Calculated properties

HfTi7Si8 [Pm]
functional: r2SCAN
DOS near E_F (about ±0.4 eV): 0.363 states/eV per atom

Pd2AuSn2 [P3m1], point defect Al_Sn (6-fold site), 1 out of 12
functional: PBE
remark: doubtful: it includes the strain energy of another functional's geometry
substitution energy: -0.71 eV

MoPt2 [Immm], (010) surface, 9.8 Å slab
functional: PBEsol
avg. NN distance r_NN: 2.695 Å
film thickness (nucleus to nucleus): 7.806 Å
closest atom–atom distance: 2.664 Å

CdHgZnTe3 [Imm2]
functional: WC
effective mass of electrons: 0.04 m_e

BiSb3Se3Te3 [Pm], sheet, 1 layer
functional: HSE06@PBE
remark: doubtful
E_vac − E_VBM: 5.22 eV

L12 Fe3Pd
functional: r²SCAN+rVV10
net spin moment: 2.25 Bohr magnetons per atom

CoB (cobalt monoboride), (100) thin film, ≈8-Å-thick layer
functional: PBE
calculated band-gap energy: 0.00 eV

CeAgCuGe2 [I-4m2], (100) surface, 4.2 Å film
functional: PBE
degree of spin polarisation around E_F: 71.83 %
largest single-site spin moment (m_max): 0.833 μ_B

SnSSe [C2/m], two-dimensional (2D) nanosheet, number of layers: 1
functional: PBE+D3(BJ)
calculated band-gap energy: 0.83 eV
lab value: SnSSe (alloy, P-3m1): band gap = 1.59 eV (nanostructure, diffuse reflectance)

Pd2Au [Cmcm], (001) surface, 7.9 Å film
functional: MACE-MPA-0 (machine-learned potential)
specific surface energy: 1.36 J/m²

Sb2SSeTe [R3m]
functional: HSE06
calculated band-gap energy: 0.95 eV

KCoMnAs2 [I-4m2]
functional: LDA
DOS near E_F (about ±0.2 eV): 0.541 states/eV per atom
degree of spin polarisation around E_F: -47.84 %
largest single-site spin moment (m_max): 1.849 μ_B